* monoclinic Ag16 Hg6 Na1 O32 Ru1 Si8 (C2, #5): r2SCANh density 6.96 g cm⁻³, decomposition energy (negative if stable) 89 meV/atom
* tetragonal Pd1 Se2 Zn1(001) slab (P4₂/mmc, #131): DFT (r2SCAN) ionization energy 5.38 eV
* tetragonal SmOCl (samarium oxychloride) (P4/nmm, #129): DFT (r2SCAN) (remark: 4f levels left out) calculated band gap E_g 5.34 eV; vs measured: optical gap = 4.74 eV (tetragonal layered, DyOCl-type, powder, diffuse reflectance spectroscopy)
* trigonal C3 Sc2 Ta1 (P3̄m1, #164): DFT (r2SCAN) bulk modulus K 210 GPa
* Co6GaB2 (Immm): DFT (r2SCAN) maximum magnetic moment on an individual atom 1.40 μB, saturation magnetization 0.99 T, modulus of the electron spin polarization P(E_F) 46 %, energy gain of the FM state over the most stable alternative spin configuration 17 meV per magnetic atom
* monoclinic ordered ZnBeSe₀.₅S₁.₅ (P2₁, #4): r2SCAN+rVV10 ΔE_f -1.03 eV atom⁻¹
* hexagonal Gd1 O6 Rb3 Sc2 (P6₃/mcm, #193): hybrid DFT (HSE06) calculated band gap E_g 4.96 eV
* orthorhombic Os1 Rh3 W2 (Pmn2₁, #31): r2SCAN, from the Fermi surface ⟨ω_p⟩ 4.47 eV
* hexagonal Na₃As (sodium arsenide) (P6₃/mmc, #194): hybrid DFT (HSE06) calculated min. direct gap 0.78 eV, calculated electronic band gap E_g with SOC included 0.69 eV
* monoclinic SrBiO₃: DFT (r2SCAN) calculated min. direct gap 1.44 eV
* triclinic B1 C18 F15 O2 (P1̄, #2): r2SCAN+rVV10 shear modulus μ 4 GPa, elastic modulus (E) 11 GPa
* hexagonal H9 N5 O17 (P6₃, #173): r2SCAN+rVV10 net spin moment 0.00 μB/atom
* rhombohedral Sb1 Sc2 Se2 (R3̄m, #166): r2SCAN+rVV10 net spin moment 0.00 μB/atom
* MnNi6Ge6 (P6/mmm): DFT (r2SCAN) V/N 13.0 A^3/atom
* monoclinic Al1 Cs1 Te2 (C2/c, #15): hybrid DFT (HSE06) calculated band gap E_g 2.83 eV
* orthorhombic Lu1 O7 Sb1 Sc2 (Cmcm, #63), interstitial Cl atom: the study of a defect (r2SCAN, against HSE06's band edges) defect formation energy at mid-gap under the most favorable growth conditions 4.62 eV, mid-gap formation enthalpy ΔH_f of the Cl interstitial (Δμ_Cl = 0 relative to the element) 3.42 eV
* Cu3Te2 (P21/m): DFT (r2SCAN) bulk modulus K 50 GPa
* TlSbO2 (C2/c): hybrid DFT (HSE06) calculated min. direct gap 2.91 eV, calculated electronic band gap E_g with SOC included 1.73 eV
* orthorhombic Be1 Co2 O4 (Pnma, #62): r2SCAN+U net spin moment 0.00 μB/atom
* Co2Ni3Be4Si2 (Immm), (123) surface: DFT (r2SCAN) work function Φ 5.03 eV
* cubic Ag₃PO₄ (silver phosphate) (P4̄3n, #218): hybrid DFT (HSE06) calculated min. direct gap 1.91 eV, calculated electronic band gap E_g with SOC included 1.76 eV
* tetragonal Ca1 In1 Te2 (P4/mmm, #123): r2SCAN+rVV10 net spin moment 0.00 μB/atom
* monoclinic Al3 La1 O6 (C2/c, #15): r2SCAN+rVV10 density 4.06 g cm⁻³, decomposition energy (negative if stable) 138 meV/atom, E_coh per atom 6.64 eV atom⁻¹
* orthorhombic Cu1 K1 Se3 Zr1(130) slab (Cmcm, #63): DFT (r2SCAN) E_surf 0.38 J m-2
* Pt3Ag2Au4 (C2/m), (201) surface: r2SCAN+rVV10 work function Φ 5.25 eV
* triclinic B7 Ga24 N32 Nb1 (P1, #1): hybrid DFT (HSE06) ΔE_f -0.52 eV atom⁻¹
* triclinic Cu15 K1 S16 Si8 Te16 Zn8 (P1, #1), non-spin-polarized: r2SCANh ΔE_f -0.47 eV atom⁻¹
* orthorhombic Er1 Ge3 Ni1 (Cmmm, #65): DFT (r2SCAN) (remark: 4f moments left out) net spin moment 0.00 μB/atom
* trigonal As1 Ge1 O6 Tl1 (P312, #149): r2SCAN+rVV10 ΔE_f -1.44 eV atom⁻¹
* BaZnBe2O4 (P-62c): DFT (r2SCAN) V/N 12.1 A^3/atom
* hexagonal S7 Ta1 Y3 (P6₃mc, #186): DFT (r2SCAN) V/N 22.5 A^3/atom
* monoclinic Au2 Mg1 Mn3 Te12 (Pm, #6): DFT (r2SCAN) bulk modulus K 32 GPa